With r²SCAN+rVV10, we obtain for Li6Cd5SnSb4 (I-4) (remark: without LO-TO splitting) a highest optical phonon frequency at Γ of 315 cm⁻¹.
With r²SCAN, we obtain for NaCuMgSiS4 (Pc) (remark: without LO-TO splitting) a highest optical phonon frequency at Γ of 540 cm⁻¹.
With PBEsol+U, we obtain for Cr2TiO5 (C2/c) (remark: without LO-TO splitting) a highest optical phonon frequency at Γ of 729 cm⁻¹.
Calculations on Ba₂NbSbO₆ (R3) with r²SCAN (remark: without LO-TO splitting) yield a highest optical phonon frequency at Γ of 795 cm⁻¹.
With HSE06, we obtain for CaZn2Ti2Nb2O12 (R-3) (remark: without LO-TO splitting) a highest optical phonon frequency at Γ of 771 cm⁻¹.
Calculations on Pb7Sb2F20 (P-1) with r²SCAN+rVV10 (remark: without LO-TO splitting) yield a highest optical phonon frequency at Γ of 544 cm⁻¹.
Calculations on AcAlN2 (P212121) with r²SCAN (remark: without LO-TO splitting) yield a highest optical phonon frequency at Γ of 781 cm⁻¹.
With B3LYP, we obtain for Zn3BeSe4 (P-43m) (remark: without LO-TO splitting) a highest optical phonon frequency at Γ of 421 cm⁻¹.
With r²SCAN+U, we obtain for TaVO₅ (P4/n) (remark: without LO-TO splitting) a highest optical phonon frequency at Γ of 992 cm⁻¹.
Calculations on Cu₄Mo₅O₁₇ (P1̄) with r²SCAN (remark: without LO-TO splitting) yield a highest optical phonon frequency at Γ of 909 cm⁻¹.
With r²SCAN, we obtain for LuTaO4 (I41/a) (remark: without LO-TO splitting) a highest optical phonon frequency at Γ of 811 cm⁻¹.
Calculations on CsCr₃O₈ (Pnma) with r²SCAN+U (remark: without LO-TO splitting) yield a highest optical phonon frequency at Γ of 1044 cm⁻¹.
With HSEsol, we obtain for ZnAl3As3S (Pmn21) (remark: without LO-TO splitting) a highest optical phonon frequency at Γ of 389 cm⁻¹.
In experiments on TiO2 (rutile, P42/mnm), the highest zone-centre phonon is 826 cm⁻¹ (B2g, highest Raman-active mode). With HSE06, we obtain for TiO₂ (P3̄1m) (remark: without LO-TO splitting) a highest optical phonon frequency at Γ of 782 cm⁻¹.
In experiments on Li2W2O7 (P-1), the highest zone-centre phonon is 966 cm⁻¹ (powder, Raman spectroscopy). Calculations on Li₂W₂O₇ (C2) with r²SCANh (remark: without LO-TO splitting) yield a highest optical phonon frequency at Γ of 927 cm⁻¹.
Experiment gives MgSiN2 (wurtzite-derived orthorhombic, Pna21) a highest zone-centre phonon of 1026 cm⁻¹ (powder, Raman). Calculations on chalcopyrite MgSiN₂ with r²SCAN (remark: without LO-TO splitting) yield a highest optical phonon frequency at Γ of 888 cm⁻¹.
Calculations on LaGdCuTiO₆ (P1) with r²SCAN+U (remark: without LO-TO splitting) yield a highest optical phonon frequency at Γ of 742 cm⁻¹.
With r²SCAN, we obtain for RbLuF4 (P21/c) (remark: without LO-TO splitting) a highest optical phonon frequency at Γ of 523 cm⁻¹.
With r²SCAN, we obtain for Lu₂W₃O₁₂ (Pm) (remark: without LO-TO splitting) a highest optical phonon frequency at Γ of 1034 cm⁻¹.
With PBE0, we obtain for Sr₂Br₃F₁₃ (P1̄) (remark: without LO-TO splitting) a highest optical phonon frequency at Γ of 642 cm⁻¹.
With r²SCANh, we obtain for Cs₃Lu₂Ge₃TaTeO₁₆ (Cm) (remark: without LO-TO splitting) a highest optical phonon frequency at Γ of 891 cm⁻¹.
Calculations on Mg₂Ti₃O₈ (P1) with PBE0 (remark: without LO-TO splitting) yield a highest optical phonon frequency at Γ of 840 cm⁻¹.
Calculations on BaSrScTaO₆ (I4̄) with r²SCAN (remark: without LO-TO splitting) yield a highest optical phonon frequency at Γ of 828 cm⁻¹.
Calculations on MgAl₂HfN₄ (Pc) with r²SCAN (remark: without LO-TO splitting) yield a highest optical phonon frequency at Γ of 782 cm⁻¹.